| Compound | Space group | System | experimental value | Theory | Remark | Result |
|---|---|---|---|---|---|---|
| rock salt lanthanum monosulfide | - | - | - | DFT (PBEsol) | - | DOS within ~0.2 eV of E$_F$ 0.539 states/eV per atom; mean carrier speed at the Fermi energy 7.333 10⁵ m/s; modulus of rigidity (Hill average) 43.60 GPa; Hill-averaged Young's modulus 112.7 GPa; c$_{11}$ 223.0 GPa; c$_{12}$ 24.10 GPa |
| Pd$_2$Si (palladium silicide) | P6$_3$/mmc, hexagonal | at 20 GPa | - | DFT-LDA | - | DOS within ~0.2 eV of E$_F$ 0.379 states/eV per atom |
| K2LiBiCl6 | P4/mmm | - | - | PET-OMat-S (machine-learned potential) | - | c$_{11}$ 58.42 GPa; c$_{12}$ 9.22 GPa; c$_{13}$ 8.17 GPa; c$_{33}$ 18.78 GPa; c$_{44}$ -1.66 GPa |
| CuLaO$_3$ | Pm-3m, cubic | started as Pm-3m | - | r2SCAN+D4 | doubtful: it includes the strain energy of another functional's geometry | ΔE$_f$ -2.33 eV/atom |
| PaOBr3 | C2/m | - | - | r2SCAN+D3(BJ) | - | computed electronic band gap 2.07 eV |
| Y2Al5N7 | R-3m | - | - | PET-MAD-S 1.6 (machine-learned potential) | - | lowest q = 0 optical phonon frequency ν$_{opt}$ (minus sign if imaginary) 81.56 1/cm |
| L12 Cu$_3$Pt | - | on the lattice of PtNi3 | - | DFT (PBEsol) | - | DOS within ~0.2 eV of E$_F$ 0.456 states/eV per atom |
| BrSbZn$_2$ | P3m1, trigonal | - | - | PBE+D3(BJ) | - | lowest q = 0 optical phonon frequency ν$_{opt}$ (minus sign if imaginary) 19.33 1/cm |
| TaNbCN | Cm | - | - | DFT (PBE) | - | ΔE$_f$ -0.73 eV/atom |
| ordered Ga$_{0.5}$Al$_{0.5}$N | R3m, rhombohedral | - | - | PBE+D3(BJ) | doubtful: it includes the strain energy of another functional's geometry | relative energy vs. P-4m2 ordering 6.813 meV/atom |
| CdGa$_3$InMgO$_8$ | R3m, rhombohedral | - | - | DFT (PBEsol) | doubtful | directional harmonic mean hole mass ⟨1/m$_h$*⟩⁻¹ 3.485 m_e |
| ScNaF4 | R-3m, rhombohedral | - | - | SevenNet-0 (machine-learned potential) | - | K$_0$ 61 GPa |
| S$_4$Se$_2$Ti$_2$V | P3m1, trigonal | -3% biaxial strain in the (0001) plane | - | r2SCAN meta-GGA | - | net magnetization 0.11 μ_B/atom |
| ZnTlAlO4 | R3m | - | - | r2SCAN meta-GGA | - | ΔE$_f$ -1.87 eV/atom |
| GaN (gallium nitride) | - | 2D form | - | PBE+D3(BJ) | - | CBM depth below vacuum 3.42 eV |
| FeN$_3$Pb$_3$ | P6$_3$/m, hexagonal | - | - | DFT (PBE) | - | computed electronic band gap 0.00 eV |
| GaLaO$_6$Sc$_2$ | R3, rhombohedral | - | - | r2SCAN0 | - | computed electronic band gap 7.23 eV |
| β-tin selenide | - | -3% uniaxial strain along [100] | unstrained SnSe (orthorhombic, Pnma): density = 6.179 g/cm³ (300 K) | rev-vdW-DF2 | - | lattice parameter a 4.137 angstrom; cell parameter along the b axis 11.78 angstrom; unit-cell parameter c 4.348 angstrom; calculated density 6.200 g/cc; average nearest-neighbor distance ⟨d$_{NN}$⟩ 2.749 angstrom; d$_{min}$(Se–first shell) 2.749 angstrom |
| AsF$_6$Sb | Pm, monoclinic | +1.8% shear strain between [100] and [010] | - | PBE+D3(BJ) | doubtful | longest F bond length in the first coordination shell 2.008 angstrom |
| C$_4$Mn$_5$Rh$_8$ | Amm2, orthorhombic | - | - | DFT (PBE) | - | net magnetization 0.30 μ_B/atom |
| thortveitite-type In2Ge2O7 | C2/m | -1.5% biaxial strain in the (001) plane | In2Ge2O7 (C2/m): a = 6.647, b = 8.773, c = 4.918 Å (300 K, X-ray diffraction, on the paper's own axes) | DFT (PBEsol) | - | lattice parameter a 6.558 angstrom; cell parameter along the b axis 8.736 angstrom; unit-cell parameter c 5.028 angstrom; calculated density 5.723 g/cc; average nearest-neighbor distance ⟨d$_{NN}$⟩ 1.820 angstrom; d$_{min}$(Ge–first shell) 1.730 angstrom |
| Fe$_6$Ge$_6$Zr | P6/mmm, hexagonal | +4.5% shear strain between [1-100] and [11-20] | - | DFT-LDA | - | net magnetization 0.63 μ_B/atom |
| Re$_3$W | Pmma, orthorhombic | - | - | revPBE | - | DOS within ~0.2 eV of E$_F$ 0.829 states/eV per atom |
| LiPtAuGa | F-43m | - | - | DFT-LDA | - | DOS within ~0.2 eV of E$_F$ 0.320 states/eV per atom; mean carrier speed at the Fermi energy 10.25 10⁵ m/s |
| t-selenium | - | at 1.5 GPa | Se (P3221) at ambient pressure: volume = 27.10 Å³/atom (diffraction) | PET-OMat-S+D3(BJ) (machine-learned potential) | - | average volume per atom 23.9 A^3/atom |
| BrMg$_2$P | R3m, rhombohedral | -3% biaxial strain in the (11-20) plane, other dimensions held | - | GW (G₀W₀@PBE) | - | computed electronic band gap 1.26 eV |
| MoAg | R-3m | - | - | DFT (PBE) | - | average volume per atom 16.5 A^3/atom |
| WC-type MoN | P-6m2 | +2% uniaxial strain along [1-100], other dimensions held | - | PET-MAD-S 1.6 (machine-learned potential) | - | lowest q = 0 optical phonon frequency ν$_{opt}$ (minus sign if imaginary) 291.4 1/cm |
| TiO2(B) | C2/m | +1.5% biaxial strain in the (100) plane | - | DFT (PBEsol) | - | E$_{strain}$ 4.537 meV/atom; ⟨σ$_∥$⟩ (tension positive) 4.197 GPa |
| MoS$_8$VW$_2$ | P-6m2, hexagonal | on the lattice of NbW2MoS8 | - | DFT-LDA | - | computed electronic band gap 0.00 eV |
| SeTe$_6$Zn$_7$ | R-3m, rhombohedral | - | - | PET-OMAD-S (machine-learned potential) | - | c$_{44}$ 35.17 GPa; isotropic Poisson ratio (VRH) 0.326; longitudinal sound velocity v$_l$ (polycrystalline) 3.704 km/s; polycrystalline transverse sound velocity 1.884 km/s; Debye temperature Θ$_D$ from the average sound velocity 224.3 K |
| rock salt nickel oxide | - | +2% biaxial strain in the (001) plane | unstrained NiO (rock salt, Fm-3m): ordered moment = 1.8 μB (for Ni, approximate) | DFT (PBE) | not the ground state | DOS within ~0.2 eV of E$_F$ 0.518 states/eV per atom; mean carrier speed at the Fermi energy 2.931 10⁵ m/s; spin polarization near the Fermi level 3.26 %; largest atomic spin magnetic moment 1.455 Bohr magnetons; E$_{strain}$ 3.932 meV/atom; ⟨σ$_∥$⟩ (tension positive) 3.911 GPa |